VO₂ (P4₂nm, tetragonal) was studied in MACE-MPA-0 (machine-learned potential) (remark: not the ground state; doubtful), where its V/N equals 10.3 Å3/atom. Measurements on VO2 (P21/c) find a volume of 9.84 Å³/atom (diffraction).
MgPb₂S₂Se (P3̄m1, trigonal) (+3% isotropic strain within the (0001) plane) was studied in PBE, where its calculated lowest direct bandgap equals 0.721 eV.
Ga₂InScO₆ (P3̄m1, trigonal) was studied in PBEsol, where its hole eff. mass (directional harmonic avg.) equals 2.193 mₑ.
Cu₃Mg₃P₄ (P4̄3m, cubic) was studied in PBEsol+D3, where its electronic DOS in a window of about ±0.2 eV centered on the Fermi energy equals 0.528 states/eV per atom.
Co₄NbTi (F4̄3m, cubic) (+2.4% isotropic strain within the (111) plane) was studied in PBEsol, where its magnetic moment per atom equals 0.23 μB/atom.
Within PBEsol, Zn₅CdO₆ (Cm, monoclinic) is found to have a V/N of 12.5 Å3/atom.
CrTi₆C₄Al (P6̄m2, hexagonal) was studied in r2SCAN, where its V/N equals 12.6 Å3/atom.
Within r2SCAN, Ga4Al2N3As3 (P3m1) (-2% biaxial strain in the (0001) plane) is found to have a V/N of 15.9 Å3/atom.
VYSe₄ (P3m1, trigonal) was studied in PBE+D3(BJ) (remark: doubtful), where its crystal density equals 5.557 g/cm3, its ⟨d_NN⟩ equals 2.656 Å, its cell parameter a equals 3.592 Å, its unit-cell edge length c equals 12.19 Å and its ⟨d⟩ from the Y site to its 6 NNs equals 2.779 Å.
NaS (Pm-3m) was studied in r2SCAN, where its electronic DOS in a window of about ±0.2 eV centered on the Fermi energy equals 0.869 states/eV per atom, its average Fermi velocity equals 5.163 10⁵ m/s and its ΔE (vs. P63/mmc phase) equals 427.5 meV atom⁻¹.
Within PBE, FeNi₃ (R3̄m, rhombohedral) (+3% isotropic strain within the (0001) plane) is found to have a magnetic moment per atom of 1.14 μB/atom. As measured, unstrained FeNi3 (Cu3Au type, Pm-3m) has a saturation moment per atom of 1.2 μB (ordered, approximate).
Within SevenNet-l3i5+D3(BJ) (machine-learned potential), HfSSe (P3m1) is found to have a V/N of 23.0 Å3/atom.
Within r2SCAN, CeEu₃O₄ (Amm2, orthorhombic) (at 15 gigapascals) is found to have a total DOS at the Fermi energy of 0.502 states/eV per atom, a spin polarization near the Fermi level of 92.88 % and a largest atomic spin magnetic moment of 6.432 μB.
Within GFN1-xTB (tight binding), MoWNb₂Se₈ (Imm2, orthorhombic) (+3% isotropic strain within the (010) plane) is found to have a calculated band gap E_g of 0.00 eV.
Within r2SCAN, In3GaN4 (Pm) (+3% uniaxial strain along [010], other dimensions held) is found to have an energy relative to the unstrained structure of 9.317 meV atom⁻¹ and a stress along the uniaxial loading direction (positive for tension) of 6.730 GPa.
Ga₃In₅Ir₄ (P4̄3m, cubic) was studied in MACE-MPA-0 (machine-learned potential), where its formation energy equals -0.19 eV/atom.